Simulation summary

PtMg (No. 123)
functional: r2SCAN meta-GGA
density ρ: 11.78 g/cc
⟨dNN⟩: 2.735 Å
cell length a: 2.970 Å
unit-cell parameter c: 3.505 Å
average distance from the Pt site to its 14 nearest neighbors: 2.912 Å

AlRh2Mg (No. 123)
functional: MACE-MPA-0 (machine-learned potential)
Hill-averaged shear modulus GH: 85.47 GPa
aggregate Young's modulus Y (VRH): 214.2 GPa
c11: 263.6 GPa
c12: 91.00 GPa
c13: 94.23 GPa
c33: 217.4 GPa

VLiF6 (No. 12), +2.4% uniaxial strain along [001]
functional: PET-OMAD-S (machine-learned potential)
energy difference ΔE with respect to the unstrained lattice: 0.558 meV per atom
uniaxial tensile stress (negative in compression): 0.585 GPa

SnGeSi6 (No. 111)
functional: DFT (PBEsol)
lowest Γ-point phonon frequency excluding acoustic modes (imaginary reported as negative): 76.92 1/cm

Al4Ru5Ti (No. 123)
functional: r2SCAN meta-GGA
room-temperature resistivity: 12.5 uOhm cm

LiCsTeCl6 (No. 149)
functional: DFT-LDA
ΔHf: -1.40 eV atom⁻¹

Ga2In2P3Sb (No. 38)
functional: PBE0
volume: 24.9 Å³ per atom

L11 CuPt, at 9 GPa
functional: MACE-MPA-0 (machine-learned potential)
lowest Γ-point phonon frequency excluding acoustic modes (imaginary reported as negative): 111.0 1/cm

Ga3Ta (No. 69)
functional: MACE-MPA-0 (machine-learned potential)
highest zone-center phonon frequency of the computed cell: 230.9 1/cm

AlMo3Nb2 (No. 166)
functional: DFT (PBEsol)
c33: 356.8 GPa
c44: 81.18 GPa
ωp (basal plane): 4.380 eV
product of resistivity and electron mean free path, averaged over directions: 14.21 10⁻¹⁶ Ω m²
ρλ perpendicular to the c-axis: 13.17 10⁻¹⁶ Ω m²
product of resistivity and electron mean free path along the c direction: 16.88 10⁻¹⁶ Ω m²

Be4Si3CN8 (No. 5), -3.6% uniaxial strain along [001]
functional: r²SCAN+D3(BJ)
lowest Γ-point phonon frequency excluding acoustic modes (imaginary reported as negative): 196.6 1/cm
⟨ε∞⟩: 4.280
direction-averaged n(0): 2.069

Ti2Ta5Nb (I4/mmm)
functional: PET-OMAD-S (machine-learned potential)
remark: without LO-TO splitting
highest-frequency Γ mode without LO–TO splitting: 217 1/cm

CaAl2Te4 (P4/nbm), -1% biaxial strain in the (001) plane
functional: ωB97X
calculated smallest direct gap: 6.289 eV

V2Pt3 (I4/mmm)
functional: PBEsol+DMFT
largest persistent d-electron local moment in the paramagnet: 0.330 Bohr magnetons
largest instantaneous d-electron local moment: 1.921 Bohr magnetons
m*/m_band: 1.306

MoMgO4 (No. 141)
functional: r2SCAN meta-GGA
ΔHf: -2.40 eV atom⁻¹
experimental value: MoMgO4 (C2/m): formation enthalpy = -1400 kJ/mol (298 K, Kubaschewski's thermochemical tables)

β-AgMgSb
functional: HSE06 hybrid DFT
calculated band gap Eg: 0.00 eV
experimental value: AgMgSb (I-4c2): band gap = 0.16 eV (estimate from experiment)

rock-salt CaTe (Fm-3m)
functional: r2SCAN meta-GGA
average lattice thermal conductivity at room temperature: 10.68 W/m-K
Tr(κL)/3 at room temperature with zero isotopic mass variance: 11.12 W/m-K

Hf4CN3 (Cmmm), on the lattice of Ti4CN3
functional: DFT-LDA
density of states within about 0.2 eV of the Fermi energy: 0.212 states/eV per atom

AlInTiSc (No. 139)
functional: PET-OMat-S (machine-learned potential)
volume: 19.4 Å³ per atom

ZnTe (P6422)
functional: optB86b-vdW
lowest Γ-point phonon frequency excluding acoustic modes (imaginary reported as negative): 48.80 1/cm

HfNb2S6 (P-31m)
functional: vdW-DF-cx
volume: 19.5 Å³ per atom

GdKO2 (R-3m)
functional: r2SCAN meta-GGA
lowest Γ-point phonon frequency excluding acoustic modes (imaginary reported as negative): -98.88 1/cm

Pt, +2.25% biaxial strain in the (111) plane
functional: GFN1-xTB (tight binding)
energy difference ΔE with respect to the unstrained lattice: -5.767 meV per atom
mean in-plane stress σ∥ (positive = tensile): -0.444 GPa

GaInN2 (No. 156), -3% uniaxial strain along [0001]
functional: r²SCANh
calculated band gap Eg: 1.52 eV
experimental value: In0.5Ga0.5N (alloy, wurtzite, P63mc): band gap = 1.75 eV (film, 295 K, optical absorption)